When Pb2SiS4 (P21/c) is measured, the volume is 24.43 Å³/atom (diffraction). Pb2SiS4 (No. 11) was studied in GGA-PBEsol, where its V/N equals 23.6 Å3/atom.
When unstrained TaC (Fm-3m) is measured, the volume is 11.04 Å³/atom (diffraction). rock-salt TaC (No. 225) (-1.2% biaxial strain parallel to (111)) was studied in HSE12, where its V/N equals 10.8 Å3/atom.
In the lab, unstrained TiPd3 (Pm-3m) shows a volume of 13.94 Å³/atom (diffraction). L12 TiPd3 (-1.2% [111] uniaxial strain) was studied in EAM (force field), where its V/N equals 15.7 Å3/atom.
Within HSE06 hybrid DFT, Cd3GeS3Te (Amm2) is found to have a V/N of 26.5 Å3/atom.
HfWN (No. 129) was studied in HSE06 hybrid DFT, where its V/N equals 13.2 Å3/atom.
Li2Au2SeS (No. 12) (-0.5% biaxial strain parallel to (010)) was studied in HSE06 hybrid DFT, where its V/N equals 23.8 Å3/atom.
Within GGA-PBEsol, In4Sb3PS4 (No. 8) is found to have a V/N of 25.3 Å3/atom.
Hf2Ge (No. 140) (+1.6% biaxial strain parallel to (110)) was studied in r²SCAN+SOC, where its V/N equals 19.6 Å3/atom.
stannite Cu2ZnSiTe4 (-1.5% [110] uniaxial strain) was studied in HSE06 hybrid DFT, where its V/N equals 26.6 Å3/atom.
Within r2SCAN meta-GGA, Pb2CoPO6 (No. 225) is found to have a V/N of 10.9 Å3/atom.
Sr4PbS5 (No. 139) was studied in DFT-LDA, where its V/N equals 25.8 Å3/atom.
Ti4W5 (No. 139) (+2.4% [100] uniaxial strain) was studied in HSE06 hybrid DFT, where its V/N equals 16.2 Å3/atom.